Computed values

Li2ZnSi (P63/mmc) | r²SCAN | ΔH_f -0.32 eV per atom
Aurivillius-phase SrBi2Nb2O9 (Cmc21, orthorhombic) | r²SCAN+rVV10 | ΔH_f -2.55 eV per atom
La2GeS (I41/amd, tetragonal) | r²SCAN | ΔH_f -1.75 eV per atom
SrPd5 (P6/mmm, hexagonal) | vdW-DF-cx | ΔH_f -0.35 eV per atom
Ca3MoO6 (R-3) | HSE06 | ΔH_f -2.73 eV per atom
LiYP4O12 (C2/c) | r²SCAN+rVV10 | ΔH_f -2.65 eV per atom
Mg6GaO8 (Fm-3m, cubic) | r²SCAN | ΔH_f -2.65 eV per atom
Ta3Ru4Cu (Pmmm, orthorhombic) | revTPSS | ΔH_f -0.29 eV per atom
Pd2SeS (P-4, tetragonal) | r²SCAN+rVV10 | ΔH_f -0.41 eV per atom
KTlPb (Imma, orthorhombic) | r²SCAN | ΔH_f -0.18 eV per atom
CaSiO3 (P21/c, monoclinic) | r²SCAN | ΔH_f -3.25 eV per atom [observed: CaSiO3 (P-1): formation enthalpy -1635 kJ/mol (298 K, Kubaschewski's thermochemical tables)]
La2I3Cl3 (Cm, monoclinic) | r²SCAN | ΔH_f -2.25 eV per atom
zinc-blende GaP | r²SCAN+rVV10 | ΔH_f -0.52 eV per atom [observed: formation enthalpy -101 kJ/mol]
Hf4Co (Cmcm, orthorhombic) | r²SCAN | ΔH_f -0.07 eV per atom
C14 TiCr2 (P63/mmc) | r²SCAN | ΔH_f 0.10 eV per atom
Ba3Tm4O9 (R3, rhombohedral) | r²SCAN | ΔH_f -3.57 eV per atom
sillenite Bi12GaO20 | r²SCAN | ΔH_f -1.31 eV per atom
SrSeO4 (I41/a, tetragonal) | r²SCAN | ΔH_f -1.85 eV per atom [observed: SrSeO4 (P21/c): formation enthalpy -1143 kJ/mol (298 K)]
SrBi2O(BO3)2 (P63/m, hexagonal) | r²SCAN+rVV10 | ΔH_f -2.30 eV per atom
Pr3GaO6 (Cmc21, orthorhombic) | r²SCAN+rVV10 | ΔH_f -3.31 eV per atom
ScCo2Sn2 (Pmmn, orthorhombic) | r²SCAN | ΔH_f -0.23 eV per atom
BaAu2SiSe4 (I222, orthorhombic) | r²SCAN+rVV10 | ΔH_f -0.84 eV per atom
Rb3Tl7Bi4 (C2/m) | r²SCAN+rVV10 | ΔH_f -0.23 eV per atom
MgHgTe2 (I-42d, tetragonal) | r²SCAN+rVV10 | ΔH_f -0.58 eV per atom
GaSiO3 (C2/c) | r²SCAN+rVV10 | ΔH_f -2.37 eV per atom
AgHgCdAlS4 (I-4) | r²SCAN+rVV10 | ΔH_f -0.69 eV per atom
Ni11NbO8(BO3)4 (Pm, monoclinic) | r²SCAN+U | ΔH_f -1.75 eV per atom
KAlSb4 (Pnma, orthorhombic) | r²SCAN | ΔH_f -0.33 eV per atom
Ba3Zn2Sb4 (C2/m) | r²SCAN | ΔH_f -0.93 eV per atom
Nb3Rh (Pm-3n, cubic) | r²SCAN | ΔH_f -0.32 eV per atom
MgAl2GeN4 (Pmn21, orthorhombic) | HSE06 | ΔH_f -1.06 eV per atom
β-LiGaO2 | r²SCAN | ΔH_f -2.22 eV per atom